1. indium gallium nitride (InGaN₂) in P3m1: GFN1-xTB (tight binding) lowest optical phonon at the zone centre (negative if imaginary) 78.79 cm⁻¹
2. YAlO3 in R-3c: DFT-PBEsol (remark: doubtful) lowest optical phonon at the zone centre (negative if imaginary) 12.24 cm⁻¹
3. tungsten molybdenum selenide (WMoSe₄) in P6̄m2: optB88-vdW lowest optical phonon at the zone centre (negative if imaginary) 23.10 cm⁻¹
4. gallium aluminum nitride (GaAlN₂) in Pmc2₁, uniaxial strain ε = -2% along [010]: DFT-PBEsol lowest optical phonon at the zone centre (negative if imaginary) 142.5 cm⁻¹, mean electronic relative permittivity 5.148, long-wavelength refractive index (mean over directions) 2.269; vs measured: Al0.5Ga0.5N (alloy, P63mc): electronic permittivity = 4.4 (film, in the basal plane, infrared ellipsometry)
5. lead titanium tin oxide (Pb₂TiSnO₆) in Amm2: DFT-PBEsol lowest optical phonon at the zone centre (negative if imaginary) -52.43 cm⁻¹, mean electronic relative permittivity 6.573
6. Ga2Te5 in I4/m: DFT-PBEsol lowest optical phonon at the zone centre (negative if imaginary) 60.69 cm⁻¹
7. MoSSe in P6̄m2, (0001) in-plane biaxial strain of +0.75%: PBE+D3(BJ) lowest optical phonon at the zone centre (negative if imaginary) 33.40 cm⁻¹
8. Ru₂Cu intermetallic in Fm3̄m, using the Al₂Cu cell parameters: DFT-PBE lowest optical phonon at the zone centre (negative if imaginary) 32.47 cm⁻¹